Simulation summary

* ordered BBr1.5I1.5 [P-6], external pressure of 1 GPa: G0W0+BSE E_B of the lowest-lying direct exciton 1.693 eV, optical gap (lowest bright exciton) 3.966 eV, n at 589 nm including e–h interaction 1.960
* CsCl-type MnNi: SCAN+rVV10 ΔE_f -0.26 eV atom⁻¹
* Ag2Al [Pmmn], under biaxial strain of -1.5% in the (001) plane: r2SCAN electronic density of states near the Fermi level (within about 0.2 eV) 0.293 states/eV per atom, E_strained − E_unstrained 3.587 meV atom⁻¹, ⟨σ_∥⟩ (tension positive) -2.526 GPa
* Br3CsPd [P6_3/mmc]: PBEsol+DMFT largest lasting magnetic moment of any d shell in the paramagnetic regime 1.219 μB, max. d-shell μ_inst 1.394 μB
* chloroform [P6_3], external pressure of 3 GPa: optPBE-vdW computed direct band gap 4.818 eV
* ordered CdSnAs0.5Sb1.5 [C2], under biaxial strain of -0.75% in the (100) plane: r2SCAN cell volume per atom 33.1 Å³/atom
* ordered CsCaP0.5As0.5 [P4mm]: MACE-MPA-0 (machine-learned potential) cell volume per atom 35.2 Å³/atom
* Mn6FeInO2 [Fm-3m], -2.4% biaxial strain in the (001) plane: HSE06 total magnetic moment per atom 2.69 Bohr magnetons per atom
* Fe3N8 [R-3m], spins up-up-down: WC total magnetic moment per atom 0.10 Bohr magnetons per atom
* AgAlIn2La [I-4m2]: PBEsol electronic density of states near the Fermi level (within about 0.2 eV) 0.265 states/eV per atom
* AgF4Sb [P4/mmm]: PBEsol (remark: without LO-TO splitting) ω_max(Γ) 365 cm-1
* Sr2FeNbO6 [C2/m], +1.2% uniaxial strain along [010]: HSE06 (remark: not the ground state) total magnetic moment per atom 0.50 Bohr magnetons per atom
* Br3Se [Cm]: rev-vdW-DF2 ΔE_f -0.36 eV atom⁻¹
* GeSiY [P6_3/mmc]: PET-OMAD-S (machine-learned potential) elastic constant C11 100.7 GPa, elastic constant C12 113.2 GPa, elastic constant C13 35.93 GPa, elastic constant C33 130.9 GPa, elastic constant C44 31.37 GPa
* Ga2STe2 [Imm2], under biaxial strain of -0.75% in the (100) plane: PBEsol cell volume per atom 27.6 Å³/atom
* Y2FeAu [P4/mmm], -1.5% biaxial strain in the (001) plane: PBEsol lattice parameter a 3.355 angstrom, c-axis length 7.069 angstrom, density 8.987 g/cc, mean nearest-neighbour distance 2.912 angstrom, min. Au–1NN distance 3.059 angstrom, longest Au–neighbour distance in the first coordination sphere 3.534 angstrom
* GePdS4 [P2/m]: LDA (remark: doubtful: it relaxed to a cell whose proportions differ from the given one's by over 8%) ΔE_f -0.49 eV atom⁻¹
* CdPb5SeTe5 [P3m1], under biaxial strain of -2.4% in the (0001) plane: GFN1-xTB (tight binding) cell volume per atom 28.9 Å³/atom
* Cd2Hg4S3Se3 [P3m1]: r2SCAN B_0 54 GPa
* AuCo4 [I4/m], NM calculation: r2SCAN cell volume per atom 11.5 Å³/atom
* ordered Rb1.5KLi0.5As [R-3m], lattice parameters set to Rb3K2LiSb2 values: r2SCAN electron effective mass 0.15 m₀
* ordered YTa0.5Nb0.5Pb [P-4m2]: rev-vdW-DF2 computed E_g 0.00 eV
* CP2OSe2 [P212121]: Hartree-Fock computed E_g 6.79 eV
* NOTa [C2/m], sheared by +0.75% between the [100] and [010] axes: r2SCAN computed E_g 2.61 eV; vs lab value: unstrained NOTa (C2/m): band gap = 2.03 eV (powder, optical)
* Zn2Cd2SSeTe2 [Amm2]: PBEsol computed E_g 0.45 eV
* arsenic trisulfide [P-1], +1.5% axial strain in the [010] direction: r2SCAN+D3(BJ) computed direct band gap 2.349 eV; vs lab value: unstrained As2S3 (phase not stated): smallest direct gap = 2.9 eV (single crystal, 10 K, strong direct-transition edge, optical absorption)
* Al2C6Cl10N2S4 [P-1]: DD-r2SCANH computed E_g 2.52 eV
* Hf4S [Pm-3m]: MACE-MPA-0 (machine-learned potential) ΔE_f -0.38 eV atom⁻¹
* Mo3S2Te4 [P3m1]: PET-OMAD-S+D3(BJ) (machine-learned potential) cell volume per atom 21.1 Å³/atom
* BaGeIrO6 [P312], under biaxial strain of +2% in the (0001) plane: LDA+SOC electronic density of states near the Fermi level (within about 0.2 eV) 0.600 states/eV per atom, largest atomic spin magnetic moment 0.320 μB, max. abs. orbital moment on a single atom 0.113 μB
* Ni4Si4Y3 [Immm]: HSE06 ΔE_f -0.82 eV atom⁻¹
* ordered YTa0.5Nb0.5O4 [P2]: r2SCAN (remark: doubtful: two programs disagree under PBEsol) imaginary part of the refractive index at 193 nm 0.952